Computed values

C4H10N2O4 (Pccn) ((010) biaxial strain, ε = +1%) was studied in rVV10, where its CBM effective mass equals 3.26 m₀.

Al5SiS4 (I4/m) (at 8 GPa) was studied in DFT (r2SCAN), where its calculated energy gap equals 0.00 eV.

Experimentally, unstrained BN (F-43m) has a volume of 5.91 Å³/atom (diffraction). boron nitride (BN) (P-6m2) (uniaxial strain ε = +2% along [1-100]) was studied in rev-vdW-DF2, where its average volume per atom equals 9.0 A^3/atom.

Within vdW-DF2, Na2SeS (P63mc) (-1.6% biaxial strain in the (10-10) plane) is found to have a CBM effective mass of 0.39 m₀.

Within TPSS, O6TaTi2 (P312) is found to have a magnetization M of 0.11 μB per atom.

Within PBEsol+DMFT, CrPt2 (Cmcm) is found to have a largest persistent d-electron local moment in the paramagnet of 3.456 μB and a maximum instantaneous local moment of a d shell of 3.712 μB.

Nb2Ni (Fmmm) was studied in HISS, where its lowest q = 0 optical phonon frequency ν_opt (minus sign if imaginary) equals 135.4 cm⁻¹.

TaW7 (C2/m) (+1.6% uniaxial strain along [100]) was studied in DFT-PBEsol, where its average volume per atom equals 16.0 A^3/atom.

Within DFT (r2SCAN), NpPd5Al2 (I4/mmm) (remark: not the ground state) is found to have a magnetization M of 0.45 μB per atom.

Within hybrid DFT (HSE06), Mg5PdIn2 (I4/mmm) (-1% biaxial strain in the (001) plane) (remark: doubtful) is found to have a DOS within ~0.2 eV of EF of 0.368 states/eV per atom.

cubic Pt3Zr was studied in OFR2, where its DOS within ~0.2 eV of EF equals 0.168 states/eV per atom.

Within mBEEF, Fr2CuBr5 (P4/mmm) is found to have a DOS within ~0.2 eV of EF of 0.476 states/eV per atom.